DFT results

[MACE-MPA-0 (machine-learned potential)] Cu2SnO4 in Pbam: enthalpy of formation = -1.02 eV per atom
[DFT (PBE)] PbMoCSn in P3m1, trigonal: enthalpy of formation = 0.88 eV per atom
[optB88-vdW] CsCl-type PdTi: enthalpy of formation = -0.49 eV per atom
[r2SCAN+SOC] Ir5Y in P6/mmm, hexagonal: enthalpy of formation = -0.32 eV per atom
[r2SCAN+D3(BJ)] ordered NbW0.5Mo0.5Se4 in Pmm2, orthorhombic: enthalpy of formation = -0.82 eV per atom
[DFT (PBEsol)] beta-Sn3N4: enthalpy of formation = 0.20 eV per atom
[PET-OMAD-S (machine-learned potential)] PtTaSi2 in P4/mmm, tetragonal: enthalpy of formation = -0.51 eV per atom
[DFT (r2SCAN)] ReWO6 in P4/mmm, tetragonal (remark: doubtful: it includes the strain energy of another functional's geometry): enthalpy of formation = -1.97 eV per atom
[SCAN] WCrN2 in P-6m2, hexagonal (remark: not the ground state; doubtful: it includes the strain energy of another functional's geometry): enthalpy of formation = -0.35 eV per atom
[DFT (r2SCAN)] Au2PbPBi in Amm2 (remark: doubtful: it includes the strain energy of another functional's geometry): enthalpy of formation = 0.13 eV per atom
[r2SCAN+D3(BJ)] Hg4MgSeTe4 in R3m: enthalpy of formation = -0.34 eV per atom
[PBE+U] CuCoGeO4 in Imma: enthalpy of formation = -1.51 eV per atom
[RPBE] ordered Sn0.5Si0.5O2 in Cmmm, orthorhombic (remark: doubtful: it includes the strain energy of another functional's geometry): enthalpy of formation = -1.73 eV per atom
[DFT (PBEsol)] ordered Cs0.5Rb0.5PbF3 in P4/mmm, tetragonal: enthalpy of formation = -2.46 eV per atom
[DFT (LDA)] NiMn in R-3m, rhombohedral (remark: doubtful): enthalpy of formation = 0.05 eV per atom
[DFT (PBE)] HfVO4 in P4/mmm (remark: doubtful: it includes the strain energy of another functional's geometry): enthalpy of formation = -2.72 eV per atom
[DFT (LDA)] Al2RhCu in P4/mmm, tetragonal: enthalpy of formation = -0.69 eV per atom
[MACE-MPA-0 (machine-learned potential)] KScHf2O6 in Pmm2: enthalpy of formation = -3.27 eV per atom
[SevenNet-l3i5 (machine-learned potential)] InGaAs2 in P3m1: enthalpy of formation = -0.26 eV per atom
[DFT (r2SCAN)] MgZn2O3 in Cmc21, Cmc21 order with 33% unlike pairs (remark: doubtful: it includes the strain energy of another functional's geometry): enthalpy of formation = -2.08 eV per atom
[DFT (LDA)] MoOS in P4/nmm: enthalpy of formation = -1.12 eV per atom
[SCAN] RuBi2LaO6 in R3, rhombohedral (remark: doubtful: it includes the strain energy of another functional's geometry): enthalpy of formation = -1.66 eV per atom
[DFT (PBEsol)] MgZnSe2 in R-3m (remark: doubtful: it includes the strain energy of another functional's geometry): enthalpy of formation = -0.80 eV per atom
[DFT (PBEsol)] alpha-Mg3Bi2 in P-3m1: enthalpy of formation = -0.24 eV per atom [experiment: formation enthalpy -132 kJ/mol (298 K, Knudsen effusion mass spectrometry)]
[SevenNet-l3i5 (machine-learned potential)] NiPtTi2Si4 in Pm, monoclinic: enthalpy of formation = -0.52 eV per atom
[DFT (PBEsol)] Pt3Fe3Mn2 in Pmm2, orthorhombic (remark: doubtful): enthalpy of formation = -0.10 eV per atom
[rSCAN] BAlAsSb in R3m, rhombohedral: enthalpy of formation = 0.28 eV per atom
[DFT (r2SCAN)] ordered Hg0.5Zn0.5Te in P-4m2, tetragonal (remark: doubtful: it includes the strain energy of another functional's geometry): enthalpy of formation = -0.36 eV per atom
[PET-MAD-S 1.6 (machine-learned potential)] Au2AgSb2 in I4/mmm, tetragonal: enthalpy of formation = 0.24 eV per atom
[PET-OMAD-S (machine-learned potential)] CdI2-type SiS2 (remark: doubtful: it includes the strain energy of another functional's geometry): enthalpy of formation = -0.66 eV per atom [experiment: SiS2 (Ibam): formation enthalpy -250 kJ/mol (298 K, thermochemical tables)]
[DFT (LDA)] AlGa2YN4 in P-42m, tetragonal (remark: doubtful: it includes the strain energy of another functional's geometry): enthalpy of formation = -1.06 eV per atom
[DFT (LDA)] Co2Sr3O5Br2 in I4/mmm, tetragonal (remark: doubtful: it includes the strain energy of another functional's geometry): enthalpy of formation = -2.26 eV per atom